First-principles data

Within HSE06+D3, C$_7$H$_8$Cl$_2$O$_4$ (C2) is found to have a volume of 11.3 A^3/atom. In the lab, it shows a volume of 11.42 Å³/atom (100 K, diffraction).

AuSi$_2$ (Pbca) ([100], [001] shear strain component = +3%) was studied in PBEsol, where its strain-induced change in total energy equals 2.461 meV/atom and its shear stress equals 1.524 GPa.

CrW$_2$S$_4$Se$_2$ (P3m1) was studied in r2SCAN+rVV10, where its ΔE$_f$ equals -0.79 eV per atom.

Within HSE06, AuNiBa$_6$ (P-31c) ([1-100], [0001] shear strain component = +2.25%) is found to have a calculated VBM–CBM gap of 0.00 eV.

ZnCo$_2$Hf$_2$ (Immm) was studied in SOGGA, where its ΔE$_f$ equals -0.39 eV per atom.

ZnGeAs$_2$ (P-4m2) was studied in r2SCAN, where its volume equals 22.6 A^3/atom. Experimentally, ZnGeAs2 (I-42d) has a volume of 22.40 Å³/atom (diffraction).

Pb3SeTe2 (Cmmm) (at 4 GPa) was studied in r2SCAN, where its longest Pb–X distance (X = first-shell neighbor) equals 3.768 Å and its ΔV/V equals -7.503 %.

Within PBEsol, NiPdCo (Imm2) ((001) biaxial strain, ε = +1.6%) is found to have a density of states within about 0.2 eV of the Fermi energy of 0.962 states/eV per atom, an average Fermi velocity of 3.117 10⁵ m/s, a spin polarization ratio near the Fermi energy of -69.80 %, a maximum site-projected spin moment of 1.873 μB, a magnetocrystalline anisotropy per atom (positive favours an easy axis over an easy plane) of 0.020 meV/atom and a magnetocrystalline anisotropy energy density (positive for an easy axis) of 0.260 MJ/m³.

Within HSE12s, CuNiMg$_2$ (Fm-3m) is found to have an elastic stiffness coefficient c$_{44}$ of 57.67 GPa and a ν$_H$ of 0.301.

Within PET-OMAD-S (machine-learned potential), B$_4$P$_3$Bi (I-42m) is found to have a lowest zone-centre optic mode frequency (negative when imaginary) of 169.1 cm^-1.

Within PBEsol+DMFT, Mn12Si5 (R32) is found to have a highest long-lived on-site d-electron moment in the paramagnetic (PM) phase of 1.572 μB, a largest equal-time local magnetic moment of any d shell of 2.450 μB and a ratio of the quasiparticle effective mass to the band mass of 3.264.

Within optB88-vdW, In$_3$AgHf$_4$ (I4/mmm) ((100)-plane biaxial strain: +3%, cell clamped out of plane) is found to have a density of states within about 0.2 eV of the Fermi energy of 0.824 states/eV per atom.

C20H12F2N4O4 (Cc) was studied in r2SCAN+D3(BJ), where its ΔE$_f$ equals -0.25 eV per atom.

Within PBEsol, Mo$_6$Ta$_5$Nb (Immm) (at a pressure of 9 GPa) is found to have a volume of 15.8 A^3/atom.

AuLaCaSSe$_2$ (Cmcm) (at a pressure of 8 GPa) was studied in M08-SO, where its calculated VBM–CBM gap equals 3.97 eV.

Ga$_2$Hf$_3$ (P4/mbm) (lattice fixed to that of Hf$_3$Si$_2$) was studied in r2SCAN, where its density of states within about 0.2 eV of the Fermi energy equals 0.993 states/eV per atom, its G$_{Hill}$ equals 96.15 GPa, its Hill Young's modulus E$_H$ equals 241.6 GPa, its elastic stiffness coefficient c$_{11}$ equals 300.0 GPa, its elastic stiffness coefficient c$_{12}$ equals 99.35 GPa and its elastic stiffness coefficient c$_{13}$ equals 123.0 GPa.